LiAlAs2O7 [C2]
functional: PBE
lattice parameter a: 6.680 Å
lattice constant b: 8.133 Å
c: 4.708 Å
density: 3.964 g/cm^3
average distance from each atom to its closest neighbor: 1.751 Å
β (conventional cell): 104.3 deg
observed: a = 6.583, b = 8.007, c = 4.635 Å (single crystal, 293 K, single-crystal X-ray diffraction, on the paper's own axes); LiAlAs2O7 (monoclinic): density 4.146 g/cm³ (calculated from lattice parameters, X-ray)

ordered AlP0.5As0.5 [R3m]
functional: PET-OMat-S+D3(BJ) (machine-learned potential)
Hill shear modulus: 42.61 GPa
modulus of elasticity (Hill average): 108.8 GPa
single-crystal elastic constant C11: 146.8 GPa
single-crystal elastic constant C12: 53.02 GPa
single-crystal elastic constant C13: 43.87 GPa
single-crystal elastic constant C33: 155.6 GPa

chalcopyrite CuInSe2, +1% uniaxial strain along [001]
functional: PBE
strain energy per atom: 0.185 meV per atom

tetragonal BaTiO3 [P4mm], -1.2% uniaxial strain along [001]
functional: PBE
remark: without LO-TO splitting
top zone-centre optical mode: 556 cm⁻¹
observed: unstrained BaTiO3 (P4mm): highest zone-centre phonon 515 cm⁻¹ (single crystal, Raman)

W3Cr3Ga2 [Pmm2]
functional: optB88-vdW
theoretical band gap: 0.0 eV

ZrMo3N4 [P-3m1], at 12 GPa
functional: rev-vdW-DF2
density of states within about 0.2 eV of the Fermi energy: 0.373 states/eV per atom

TaW7 [P2/m], -2.25% uniaxial strain along [001]
functional: PET-OMat-S (machine-learned potential)
strain energy per atom: 8.968 meV per atom
uniaxial stress (tension positive): -7.879 GPa

C [R-3m], +1% uniaxial strain along [11-20], other dimensions held
functional: rVV10
strain energy per atom: 2.843 meV per atom
uniaxial stress (tension positive): 9.955 GPa